DFT results

| formula | space group | system | method | remark | volume [Å³/atom] | measured |
|---|---|---|---|---|---|---|
| NaPb4Ta3O12 | Im-3m | - | r2SCAN+rVV10 | - | 13.4 | - |
| ruthenium silver fluoride RuAgF6 | P-31c, no. 163 | - | SevenNet-0 (machine-learned potential) | - | 15.7 | - |
| ordered Hf0.5Zr0.5Ni2Si2 | Cmmm, no. 65 | - | DFT-r2SCAN | - | 13.4 | - |
| InSc3N4 | R3m | +2.4% biaxial strain in the (0001) plane | DFT-r2SCAN | - | 15.2 | - |
| zirconium silicon sulfide (ZrSiS) | P4/nmm, no. 129 | (110)-plane biaxial strain: -2% | DFT-PBEsol | - | 16.1 | unstrained ZrSiS (P4/nmm): volume 16.86 Å³/atom (diffraction) |
| Pb2Zn5S4Se3 | R3m, no. 160 | - | DFT-PBEsol | - | 24.0 | - |
| Pd-Pt-Ni compound Pd4PtNi5 | C2/m, no. 12 | - | EAM (force field) | - | 13.0 | - |
| CaCoPt2Ga4 | R-3m | - | DFT-PBEsol | - | 16.5 | - |
| C26H8Br2F14N2O4 | P-1, no. 2 | at 0.5 GPa | r2SCAN+rVV10 | - | 10.6 | C26H8Br2F14N2O4 (P-1) at ambient pressure: volume 11.57 Å³/atom (100 K, diffraction) |
| bcc copper | - | at 2 GPa | MS2 | - | 11.3 | Cu (Fm-3m) at ambient pressure: volume 11.60 Å³/atom (diffraction) |
| HfSi3C4 | Amm2, no. 38 | Imm2-ordered, unlike-pair fraction 42% | DFT-r2SCAN | - | 11.7 | - |
| MnFe2 | Fmmm | - | MEAM (force field) | - | 11.9 | - |
| palladium copper silicide PdCu2Si | P4/mmm, no. 123 | - | DFT-r2SCAN | - | 12.6 | - |
| ordered Ta0.5Nb0.5RuCu2 | Pmm2, no. 25 | +2% [001] uniaxial strain | DFT-r2SCAN | - | 13.7 | - |
| ordered La2PtPdAs1.5P0.5 | C2, no. 5 | (001)-plane biaxial strain: +1% | DFT-PBEsol | - | 21.7 | - |
| B19 VPt | - | at 10 GPa | DFT-r2SCAN | - | 13.6 | VPt (P4/mmm) at ambient pressure: volume 14.08 Å³/atom (diffraction) |
| Cr-Ir-Cu compound Cr2Ir3Cu | P4/mmm, no. 123 | - | DFT-PBEsol | - | 12.8 | - |
| calcium yttrium selenide Ca2YSe3 | P-3m1, no. 164 | - | MACE-MPA-0 (machine-learned potential) | - | 25.4 | - |
| LiH3O2 | C2/m, no. 12 | (001)-plane biaxial strain: +0.75% | rev-vdW-DF2 | - | 7.6 | unstrained LiH3O2 (C2/m): volume 7.59 Å³/atom (diffraction) |
| strontium tantalum titanium oxide Sr3Ta2TiO9 | P-3m1, no. 164 | - | mBEEF | - | 12.8 | - |
| vanadium chromium selenide V4CrSe4 | I4/m, no. 87 | - | PET-OMat-S (machine-learned potential) | - | 16.8 | - |
| lutetium scandium antimonide Lu3ScSb4 | Pm-3m, no. 221 | +3% [111] uniaxial strain | DFT (LDA) | - | 25.6 | - |
| C18H12Br4 | P-1 | - | DFT (LDA) | - | 11.6 | - |
| NaCl-type gallium(III) nitride | - | (110)-plane biaxial strain: -1.5% | PET-OMat-S (machine-learned potential) | - | 9.5 | unstrained GaN (P63mc): volume 11.52 Å³/atom (diffraction) |
| wolframite InTaO4 | P2/c | +1% biaxial strain in the (010) plane | DFT-r2SCAN | - | 12.3 | unstrained InTaO4 (P2/c): volume 11.98 Å³/atom (diffraction) |
| TlMnOSe | P4/nmm | - | DFT-r2SCAN | - | 21.9 | - |
| manganese(II) sulfide (MnS) | P42/mnm, no. 136 | at 10 GPa | MACE-MPA-0 (machine-learned potential) | doubtful: it relaxed to a cell whose proportions differ from the given one's by over 8% | 15.6 | MnS (F-43m) at ambient pressure: volume 21.95 Å³/atom (diffraction) |
| Zn5HgSe3Te3 | P3m1 | at 0.5 GPa | DFT (LDA) | - | 25.1 | - |
| hafnium tungsten carbide Hf2W2C3 | C2/m, no. 12 | - | DFT-PBEsol | - | 12.4 | - |
| HfGeSi2O8 | P3, no. 143 | (0001)-plane biaxial strain: -0.8% | DFT-r2SCAN | - | 18.3 | - |
| Sc-Ru compound ScRu2 | Fd-3m, no. 227 | - | DFT-HSE06 | - | 15.9 | - |
| Ru2CoAl2 | I4/mmm | - | DFT-PBEsol | - | 13.1 | - |